Simulation summary

We ran HSE06 hybrid DFT on Na3CuO2 (Ibam) and found that its calculated minimum direct band gap is 2.70 eV and its calculated band gap in the presence of spin-orbit coupling is 2.52 eV.
When LiFe4CrO8 (No. 12) is calculated with HSE06 hybrid DFT, the calculated minimum direct band gap is 3.17 eV.
When C7H5AlCl2O2 (No. 2) is calculated with HSE06 hybrid DFT, the calculated minimum direct band gap is 4.13 eV and the calculated band gap in the presence of spin-orbit coupling is 4.09 eV.
When half-Heusler ScPtSb (F-43m) is calculated with HSE06 hybrid DFT, the calculated minimum direct band gap is 1.31 eV, the calculated band gap in the presence of spin-orbit coupling is 0.78 eV and the calculated min. direct gap (incl. SOC) is 1.12 eV.
When CsLi2BS3 (Pnma) is calculated with HSE06 hybrid DFT, the calculated minimum direct band gap is 4.23 eV and the calculated band gap in the presence of spin-orbit coupling is 4.15 eV.
We ran r2SCAN+rVV10 on Ag2CuBr2Cl (No. 36) and found that its calculated minimum direct band gap is 0.92 eV.
We ran HSE06 hybrid DFT on Na2ErScTe4 (No. 10) (remark: 4f levels left out) and found that its calculated minimum direct band gap is 1.57 eV, its calculated band gap in the presence of spin-orbit coupling is 1.27 eV and its calculated min. direct gap (incl. SOC) is 1.27 eV.
When C18H20Li2O12 (No. 2) is calculated with HSE06 hybrid DFT, the calculated minimum direct band gap is 2.41 eV and the calculated band gap in the presence of spin-orbit coupling is 2.38 eV.
We ran HSE06 hybrid DFT on KEuAsO4 (P21/m) and found that its calculated minimum direct band gap is 1.95 eV.
We ran HSE06 hybrid DFT on Ba3ErNp2O9 (No. 8) (remark: 4f levels left out) and found that its calculated minimum direct band gap is 2.55 eV.
When Mg5Te4S (No. 156) is calculated with HSE06 hybrid DFT, the calculated minimum direct band gap is 2.46 eV, the calculated band gap in the presence of spin-orbit coupling is 2.17 eV and the calculated min. direct gap (incl. SOC) is 2.17 eV.
We ran HSE06 hybrid DFT on FeTiF6 (No. 71) and found that its calculated minimum direct band gap is 2.16 eV.
We ran HSE06 hybrid DFT on CsLi2BaBr5 (P4/mmm) and found that its calculated minimum direct band gap is 5.52 eV and its calculated band gap in the presence of spin-orbit coupling is 5.39 eV.
We ran HSE06 hybrid DFT on Si (No. 8) and found that its calculated minimum direct band gap is 1.78 eV and its calculated band gap in the presence of spin-orbit coupling is 1.78 eV. When Si (Fd-3m) is measured, the smallest direct gap is 3.3 eV (298 K). When Si (diamond structure, Fd-3m) is measured, the band gap is 1.12 eV.
We ran HSE06 hybrid DFT on Mg2ZnSb2 (No. 156) and found that its calculated minimum direct band gap is 1.27 eV and its calculated band gap in the presence of spin-orbit coupling is 0.00 eV.
When Cu6NbO8 (No. 97) is calculated with HSE06 hybrid DFT, the calculated minimum direct band gap is 0.89 eV.
When La3AsO3 (No. 148) is calculated with HSE06 hybrid DFT, the calculated minimum direct band gap is 1.48 eV and the calculated band gap in the presence of spin-orbit coupling is 1.21 eV.
When Sr3MgSi2O8 (No. 164) is calculated with HSE06 hybrid DFT, the calculated minimum direct band gap is 6.70 eV and the calculated band gap in the presence of spin-orbit coupling is 6.58 eV. Experimentally, Sr3MgSi2O8 (monoclinic P21/a, P21/c) has a band gap of 5.96 eV (powder, diffuse reflectance spectroscopy).
We ran r2SCAN+rVV10 on gamma-NH4Br and found that its calculated minimum direct band gap is 4.88 eV.
When TaNi3Se4 (No. 215) is calculated with HSE06 hybrid DFT, the calculated minimum direct band gap is 1.73 eV.
When FrMnHP3O10 (No. 5) is calculated with HSE06 hybrid DFT, the calculated minimum direct band gap is 3.20 eV and the calculated band gap in the presence of spin-orbit coupling is 2.86 eV.
We ran HSE06 hybrid DFT on LiVSi2O6 pyroxene and found that its calculated minimum direct band gap is 3.44 eV.
We ran r2SCAN+rVV10 on C28H16N4O2S2 (No. 2) and found that its calculated minimum direct band gap is 0.44 eV.
We ran HSE06 hybrid DFT on Pb12Ta9O20F29 (No. 87) and found that its calculated minimum direct band gap is 4.59 eV, its calculated band gap in the presence of spin-orbit coupling is 3.95 eV and its calculated min. direct gap (incl. SOC) is 4.49 eV.